Simulation summary

Calculations on PbSrHfZrO₆ (F4̄3m, #216) with HSE06@PBE yield a calculated direct gap E_g,dir of 4.696 eV.
Calculations on In (I4/mmm) with GGA-PBEsol yield an ab-plane ρ × λ of 7.334 10⁻¹⁶ Ω m² and a c-axis resistivity–mean free path product of 7.867 10⁻¹⁶ Ω m².
With GGA-PBE, we obtain for LiCuF₂ (P4/mmm, #123) a mean atomic volume of 11.1 Å3/atom.
With GGA-PBEsol, we obtain for K₂TaCl₆ (Fm3̄m, #225) (at 0.5 GPa) a unit-cell edge length a of 9.687 Å, a mass density of 3.448 g/cc, a nearest-neighbor distance averaged over all atoms of 2.617 Å, a minimum first-shell distance around Ta of 2.386 Å, a largest Ta–ligand distance in the first coordination shell of 2.386 Å and a dilatation ΔV/V of -2.875 %. When K2TaCl6 (Fm-3m) at ambient pressure is measured, a = 9.993 Å (293 K, diffraction). When K2TaCl6 (phase not stated) at ambient pressure is measured, the density is 3.017 g/cm³.
With PW91, we obtain for HfTa₂NbN₄ (P2/m, #10) a mean atomic volume of 11.1 Å3/atom.
With GGA-PBEsol, we obtain for La₂CrO₄ (I4/mmm, #139) a mean atomic volume of 13.0 Å3/atom.
With GGA-PBE, we obtain for ZnSiO₃ (Ibam, #72) (-0.75% biaxial strain in the (001) plane) a largest O–ligand distance in the first coordination shell of 1.641 Å and an out-of-plane strain normal to (001) of 0.589 %.
Calculations on SrBa2F6 (P-3m1) with revPBE+D3(BJ) yield a mean atomic volume of 19.5 Å3/atom.
With rev-vdW-DF2, we obtain for Sn₃SO₆ (Cmcm, #63) a CBM effective mass of 0.75 m₀.
With GGA-PBEsol, we obtain for KLaHf₂O₆ (Pmm2, #25) (remark: doubtful) a hole conductivity effective mass (directional harmonic mean) of 1.886 m₀.
With GGA-PBE, we obtain for Sn₃Zn₃As₄ (P4̄2m, #111) (remark: doubtful: it relaxed to a cell whose proportions differ from the given one's by over 8%) an E_f of 0.13 eV/atom.
Calculations on HfTiS4 (I-4m2) (+1.5% biaxial strain in the (100) plane, other dimensions held) with r2SCAN meta-GGA yield a strain energy per atom of 3.888 meV per atom and a half-trace of the in-plane stress tensor (compression negative) of 2.037 GPa.
Calculations on tetragonal SrRuO₃ (I4/mcm, #140) (-2.4% uniaxial strain along [100]) with r2SCAN meta-GGA yield an average DOS within approximately ±0.2 eV of the Fermi level of 0.249 states/eV per atom, a spin polarisation of the electronic states near the Fermi level of -85.78 %, a max. atomic spin moment m_s of 1.431 Bohr magnetons, a strain energy per atom of 4.692 meV per atom and a σ_uniaxial (tensile > 0) of -5.143 GPa. Measurements on unstrained SrRuO3 (perovskite, Pnma) find an ordered moment of 1.4 μB (for Ru, neutron diffraction).
With DFT-LDA, we obtain for MgTiNi2Bi2 (R3m) (remark: doubtful: the gap is so narrow that the bands may be crossed or inverted) a calculated energy band gap of 0.06 eV.
Calculations on HfZrSe3S3 (Pm) with HSE06@PBE yield a calculated energy band gap of 0.90 eV.
Calculations on InAlNSb (R3m, #160) with PET-MAD-S 1.6 (machine-learned potential) yield a mean atomic volume of 21.6 Å3/atom.